First-principles data

Crystal, Symmetry, Case, Theory, Remark, Result, experiment
δ3-molybdenum mononitride, -, "Sc on the Mo site (site 1 of 2), substituted fraction x = 1/16", DFT (r2SCAN), -, a 5.761 Å; lattice parameter c 5.628 Å; volume change per atom 0.647 %, -
Al2 La1 Y1, I4/mmm, -, DFT (r2SCAN), -, a 5.236 Å; lattice parameter c 7.415 Å; crystal density 4.603 g/cc; mean nearest-neighbour (NN) spacing 3.208 Å; Al–neighbour distance averaged over the 8 closest atoms 3.208 Å, -
TiAu2Cu, P4/mmm, "Pt substituting for Au, 1 in 16", DFT (r2SCAN), "doubtful: the cells may differ in a second way, such as a distortion that only some of them made, so their differences needn't come from the stated change", a 3.088 Å; lattice parameter c 6.568 Å; average nearest-neighbor distance at the 13-coordinate dopant site 2.836 Å; volume change per atom -0.248 %, -
CrCoP, Pnma, -, DFT-PBEsol, -, a 5.618 Å; b 3.484 Å; lattice parameter c 6.562 Å; crystal density 7.337 g/cc; mean nearest-neighbour (NN) spacing 2.218 Å; shortest interatomic distance 2.160 Å, "a = 5.765, b = 3.552, c = 6.682 Å (cell quoted from ICSD 622489, on the paper's own axes)"
Cs1 Ir1 O4 Rb2, I-4m2, "N on the O site, substituted fraction x = 1/16", DFT (r2SCAN), -, a 6.619 Å; lattice parameter c 7.681 Å; average distance from the dopant site to its nearest neighbor 1.715 Å; volume change per atom 0.407 %, -
Ge1 Ir1 Ti1, P-62c, "Sb on the Ge site, substituted fraction x = 1/12", DFT (r2SCAN), -, a 6.880 Å; lattice parameter c 6.878 Å; average nearest-neighbor distance at the 4-coordinate dopant site 2.630 Å; volume change per atom 1.246 %, -
Ga2 In3 N8 Sc3, Pm, "Sn on the In site (site 3 of 3), substituted fraction x = 1/6", DFT (r2SCAN), -, a 5.940 Å; b 3.452 Å; lattice parameter c 11.05 Å; average nearest-neighbor distance at the 4-coordinate dopant site 2.097 Å; volume change per atom 0.640 %, -
Ta1 Ti2, P21/m, "Hf on the Ti site (site 1 of 8), substituted fraction x = 1/32", DFT (r2SCAN), "doubtful: the cells may differ in a second way, such as a distortion that only some of them made, so their differences needn't come from the stated change", a 8.469 Å; b 4.538 Å; lattice parameter c 11.55 Å; average nearest-neighbor distance at the 14-coordinate dopant site 3.064 Å; volume change per atom 0.437 %, -
Cs1 In3, I-4m2, "Ge on the In site (5-fold site), 11.1% Ge-doped", DFT (r2SCAN), -, a 7.125 Å; lattice parameter c 16.69 Å; average nearest-neighbor distance at the 5-coordinate dopant site 2.869 Å; volume change per atom -1.390 %, -
ordered Hf0.5Zr1.5S3, C2/m, -, DFT (r2SCAN), -, a 6.263 Å; b 10.83 Å; lattice parameter c 6.328 Å, -
Nb4AlC3 MAX phase, -, -, DFT (r2SCAN), -, a 3.140 Å; lattice parameter c 24.29 Å, "a = 3.13, c = 24.12 Å"
P1 Se3 Sn4, I4/mmm, -, DFT (r2SCAN), -, a 5.872 Å; lattice parameter c 11.90 Å; crystal density 6.010 g/cc; mean nearest-neighbour (NN) spacing 2.877 Å; shortest interatomic distance 2.775 Å, -
Al3 Zn3 Zr2, Pmmm, "Hf on the Zr site, substituted fraction x = 1/8", DFT (r2SCAN), -, a 4.047 Å; b 4.070 Å; lattice parameter c 8.047 Å; average nearest-neighbor distance at the 12-coordinate dopant site 2.853 Å; volume change per atom -0.292 %, -
ζ′-Au5Sn, -, -, DFT-PBEsol, -, a 5.099 Å; lattice parameter c 14.29 Å, "a = 5.092, c = 14.333 Å (diffraction)"
beta-lithium phosphate, -, -, hybrid DFT (HSE06), -, a 6.086 Å; b 5.220 Å; lattice parameter c 4.842 Å, "a = 6.115, b = 5.234, c = 4.845 Å (on the paper's own axes)"
In2 S5 Zn2, -, two-dimensional structure, DFT (r2SCAN), -, a 3.869 Å; vertical height h between the lowest and highest atoms 12.65 Å, -
Cr3 N8 W5, P3m1, "Ti on the Cr site (site 1 of 3), 8.33% Ti-doped", DFT (r2SCAN), -, a 2.979 Å; lattice parameter c 23.58 Å; average nearest-neighbor distance at the 4-coordinate dopant site 1.903 Å; volume change per atom 0.401 %, -
Cu3 K1 Se2, C2/m, "Mg on the Cu site (9-fold site), substituted fraction x = 1/18", DFT (r2SCAN), -, a 15.26 Å; b 3.969 Å; lattice parameter c 8.571 Å; average nearest-neighbor distance at the 9-coordinate dopant site 2.794 Å; volume change per atom 1.834 %, -
Nb1 Si1, P213, -, DFT (r2SCAN), -, a 5.044 Å; crystal density 6.263 g/cc; mean nearest-neighbour (NN) spacing 2.556 Å; shortest interatomic distance 2.556 Å, -
Co1 Ni5 Pd2, R3m, "Ag on the Ni site (site 4 of 5), 5% Ag-doped", DFT-PBEsol, -, a 2.577 Å; lattice parameter c 49.36 Å; average nearest-neighbor distance at the 12-coordinate dopant site 2.601 Å; volume change per atom 1.631 %, -
Ca3 Ni7 Zn2, C2/m, "Cu on the Zn site, substituted fraction x = 1/6", DFT (r2SCAN), -, a 8.752 Å; b 5.052 Å; lattice parameter c 8.490 Å; average nearest-neighbor distance at the 6-coordinate dopant site 2.445 Å; volume change per atom -0.474 %, -
In4 Mg1 Mn1 S8, R3m, "Sb on the S site (next to 3 In and 1 Mg), substituted fraction x = 1/16", DFT (r2SCAN), not the ground state, a 7.674 Å; lattice parameter c 18.89 Å; average nearest-neighbor distance at the 4-coordinate dopant site 2.823 Å; volume change per atom 2.557 %, -
Mo1 N4 Nb3, P-6m2, "B on the N site (next to 6 Nb), substituted fraction x = 1/16", DFT (r2SCAN), -, a 2.965 Å; lattice parameter c 11.11 Å; average nearest-neighbor distance at the 6-coordinate dopant site 2.202 Å; volume change per atom 0.652 %, -
Hf4Ti3CN6, R3m, "Mo substituting for Hf (site 4 of 4), 25% Mo", DFT (r2SCAN), -, a 3.123 Å; lattice parameter c 52.86 Å; average nearest-neighbor distance at the 6-coordinate dopant site 2.191 Å; volume change per atom -2.320 %, -
stannite copper zinc germanium sulfide, -, "Pt on the Zn site, substituted fraction x = 1/4", DFT (r2SCAN), -, a 5.299 Å; lattice parameter c 10.57 Å; average nearest-neighbor distance at the 4-coordinate dopant site 2.347 Å; volume change per atom 0.166 %, -
indium monosulfide (InS), -, "Sn on the In site in a sheet, substituted fraction x = 1/18", DFT (r2SCAN), -, a 3.906 Å; vertical height h between the lowest and highest atoms 5.224 Å; average nearest-neighbor distance at the 4-coordinate dopant site 2.682 Å; change in the in-plane area per atom 0.944 %, -
Ba3SSe2, P-3m1, "Br substituting for S, 1 in 4", DFT (r2SCAN), -, a 4.660 Å; lattice parameter c 11.36 Å; average nearest-neighbor distance at the 6-coordinate dopant site 3.372 Å; volume change per atom 0.459 %, -
half-Heusler TiPtGe, -, "Mg on the Ti site, substituted fraction x = 1/8", DFT (r2SCAN), -, a 5.965 Å; average nearest-neighbor distance at the 4-coordinate dopant site 2.648 Å; volume change per atom 0.786 %, -
Nb5Te4, I4/m, "Zn substituting for Nb (12-fold site), 1 in 25", DFT (r2SCAN), -, a 10.36 Å; lattice parameter c 3.984 Å; volume change per atom 7.182 %, -
L12 TiNi3, -, -, DFT (r2SCAN), -, a 3.574 Å; crystal density 8.146 g/cc; mean nearest-neighbour (NN) spacing 2.527 Å; Ni–neighbour distance averaged over the 12 closest atoms 2.527 Å, -
O9 Rh1 Sr3 Ti2, P-3m1, "vanadium on the Ti site, substituted fraction x = 1/6", DFT (r2SCAN), -, a 5.514 Å; lattice parameter c 6.759 Å; average nearest-neighbor distance at the 6-coordinate dopant site 1.882 Å; volume change per atom -0.604 %, -
Ge2 La1 Mn3, P63/mmc, -, DFT (r2SCAN), -, a 4.307 Å; lattice parameter c 14.24 Å, -